HSE06@PBE run on HfPb₂O₄ (space group I4/mmm, tetragonal), P = 4 GPa finished: theoretical bandgap energy = 2.78 eV
HSEsol run on PNbO₄ (space group Cmcm, orthorhombic) finished: theoretical bandgap energy = 0.00 eV
LDA run on half-Heusler TaFeSb (space group F-43m), +3% uniaxial strain along [110], other dimensions held finished: theoretical bandgap energy = 0.76 eV [experiment: unstrained TaFeSb (F-43m): band gap = 0.53 eV (room-temperature FTIR reflectance)]
HSE06@PBE run on ZrHf₃O₈ (space group P4̄m2, tetragonal) finished: theoretical bandgap energy = 6.36 eV
PBE0@PBE run on Hf₄Sr₂PbBaO₁₂ (space group I4/mmm, tetragonal), P = 5 GPa finished: theoretical bandgap energy = 5.74 eV
GW (G0W0@PBE) run on cubic barium chloride (space group Fm3̄m, cubic) finished: theoretical bandgap energy = 7.77 eV
GLLB-SC run on Ga₄SbP₃As₂ (space group Cm, monoclinic), (001) in-plane biaxial strain of +2% finished: theoretical bandgap energy = 0.46 eV
AM05 run on Ti2SiO6 (space group C2), -1% uniaxial strain along [001] finished: theoretical bandgap energy = 3.57 eV
PBE run on Ti₂CaBaO₆ (space group P4mm, tetragonal), (001) in-plane biaxial strain of +2% finished: theoretical bandgap energy = 1.99 eV
revPBE run on CdPbS₂ (space group R3m, rhombohedral) finished: theoretical bandgap energy = 1.29 eV
PBE+D3(BJ) run on GaAlN₂ (space group Amm2, orthorhombic) finished: theoretical bandgap energy = 1.56 eV
PBE run on TiZrHf₂O₈ (space group C2/m, monoclinic) finished: theoretical bandgap energy = 2.46 eV